Computed values

When Zr3S2Se2Te2 [#5] is calculated with LDA, the density of states within about 0.4 eV of the Fermi level is 0.194 states/eV per atom.
We ran SCAN on the Ga_Al[0] defect (site 2 of 2) in Al3Ga2P5 [#44] (30-atom supercell, referenced to the pure elements) (remark: doubtful: it includes the strain energy of another functional's geometry) and found that its formation energy is 0.6 eV.
When GeCr2SiTe6 [#146] is calculated with LDA, the largest spin moment on one atom is 2.824 μB.
When chalcopyrite cadmium germanium diarsenide(110) (8.4 Å thick film) is calculated with GGA-PBEsol, the ionization potential is 5.0 eV.
When Li2AgSn2 [I41/amd] is calculated with PBE+D3, the density of states within about 0.2 eV of the Fermi level is 0.239 states/eV per atom.
We ran GGA-PBE on MnNa2Cl4(010) [#55] (12.0 Å thick film) and found that its electron affinity is 3.6 eV.
We ran GGA-PBEsol on lead(II) sulfite [#11] and found that its calculated band gap is 3.3 eV.
We ran GGA-PBEsol on the (001) surface of rock-salt ZrN [Fm-3m] (9.1 Å film) and found that its mean distance to the nearest neighbour is 2.202 Å, its distance between the film's outermost nuclei is 6.900 Å and its shortest distance between two atoms is 2.124 Å.
When In substituting for Re in MoReS2Te2 [Imm2] (1 in 4) is calculated with revTPSS, the density of states within about 0.4 eV of the Fermi level is 0.391 states/eV per atom.
We ran PET-OMat-S (machine-learned potential) on InAlSc3N5 [#63] and found that its highest zone-centre vibration of the computed cell is 654.3 cm⁻¹ and its energy of mixing from Sc3In2N5 and Sc3Al2N5 in the I4/mmm structure is 12.05 meV/atom.
We ran PET-OMAD-S (machine-learned potential) on InMg10As [#38] and found that its formation energy is -0.1 eV per atom.
When δ-TiH2 [Fm-3m] is calculated with r2SCAN+rVV10 (remark: doubtful: it includes the strain energy of another functional's geometry), the formation energy is -0.6 eV per atom. In experiments on it, the formation enthalpy is -130.3 kJ/mol (reaction calorimetry with H2 gas at 323 K).